First-principles data

PBEsol gives B₃N₂P (I4̄m2) a modulus of rigidity (Hill average) of 252.8 GPa, a Young's modulus (Voigt–Reuss–Hill average) of 580.1 GPa, a single-crystal elastic constant C11 of 610.9 GPa, a single-crystal elastic constant C12 of 52.66 GPa and a single-crystal elastic constant C13 of 143.3 GPa.
PBEsol gives wurtzite MgSe (P6₃mc) an electron band mass of 0.19 m0.
As measured, Ca3PbO (Pm-3m) has a volume of 22.77 Å³/atom (diffraction). PBEsol gives antiperovskite Ca₃PbO (Pm3̄m) a volume per atom of 22.2 Å^3/atom.
revTPSS gives CoNiAl2 (P4/mmm) (remark: doubtful: it includes the strain energy of another functional's geometry) an energy relative to the composition-weighted average of NiAl and CoAl in their Pm3̄m forms of 17.60 meV/atom.
In the lab, Na (Im-3m) shows a shear modulus of 2.53 GPa, a Young's modulus of 6.8 GPa (bcc, 298 K), a C11 of 7.3 GPa (cubic, single crystal, 298 K, adiabatic) and a C12 of 6.33 GPa (single crystal, 298 K). PBEsol predicts that Na (Im-3m) has an average DOS within approximately ±0.2 eV of the Fermi level of 0.462 states/eV per atom, an average Fermi velocity of 10.59 10⁵ m/s, a modulus of rigidity (Hill average) of 2.74 GPa, a Young's modulus (Voigt–Reuss–Hill average) of 7.35 GPa, a single-crystal elastic constant C11 of 8.67 GPa and a single-crystal elastic constant C12 of 7.32 GPa.
r2SCAN predicts that ZrWN (P3m1) has an average DOS within approximately ±0.2 eV of the Fermi level of 0.321 states/eV per atom, an average Fermi velocity of 6.300 10⁵ m/s, an isotropically averaged Drude plasma energy of 5.066 eV, an in-plane Drude plasma frequency of 4.833 eV, a free-carrier plasma energy in the c direction of 5.501 eV and a ρ0λ averaged over transport directions of 13.10 10⁻¹⁶ Ω m².
PET-OMAD-S (machine-learned potential) gives VNb₃N₄ (P6̄m2) a volume per atom of 10.1 Å^3/atom.
In experiments on unstrained Ca2ZnN2 (crystalline Ca2ZnN2, I4/mmm), the smallest direct gap is 1.9 eV (powder). HSE06@PBE gives Ca₂ZnN₂ (I4/mmm) (biaxially strained by +0.8% in the (001) plane) a computed minimum vertical band gap of 2.052 eV.
PBEsol predicts that LiCdP (F-43m) (on the lattice of LiZnP) has a frequency of the lowest Γ-point optical mode (negative values denote imaginary frequencies) of 283.8 1/cm.
Measurements on unstrained BN (F-43m) find a volume of 5.91 Å³/atom (diffraction). SevenNet-0 (machine-learned potential) predicts that BN (F4̄3m) (-2% [110] uniaxial strain) has a volume per atom of 5.9 Å^3/atom.
SevenNet-l3i5 (machine-learned potential) gives Hf2ZrTiN4 (I-4m2) a modulus of rigidity (Hill average) of 125.5 GPa, a Young's modulus (Voigt–Reuss–Hill average) of 324.6 GPa, a single-crystal elastic constant C11 of 493.0 GPa, a single-crystal elastic constant C12 of 149.1 GPa, a single-crystal elastic constant C13 of 140.8 GPa and a single-crystal elastic constant C33 of 503.7 GPa.
In experiments on Ga2S3 (α), the optical gap is 3.42 eV (77 K). optB88-vdW predicts that Ga₂S₃ (C2/m) has a computed electronic band gap of 0.35 eV.
Experiment gives NiSi2 (Fm-3m) a volume of 13.17 Å³/atom (diffraction). PBEsol predicts that CaF2-type NiSi₂ has a volume per atom of 13.0 Å^3/atom.
When unstrained AlN (P63mc) is measured, the longitudinal speed of sound is 10.92 km/s (single crystal, average of measured single-crystal elastic constants) and the Debye temperature is 988 K (300 K). When unstrained AlN (wurtzite, P63mc) is measured, the transverse speed of sound is 6333 m/s. PBEsol predicts that wurtzite AlN (biaxially strained by -2% in the (0001) plane) has a longitudinal acoustic velocity (polycrystalline average) of 10.78 km/s, a polycrystalline shear wave velocity of 6.032 km/s and an elastic Debye temperature θD of 923.2 K.
rev-vdW-DF2 gives B2 IrAl (Pm3̄m) a volume per atom of 13.6 Å^3/atom.
r2SCAN gives ZrTa2C3 (I4/mmm) a ρ0λ along c of 8.742 10⁻¹⁶ Ω m².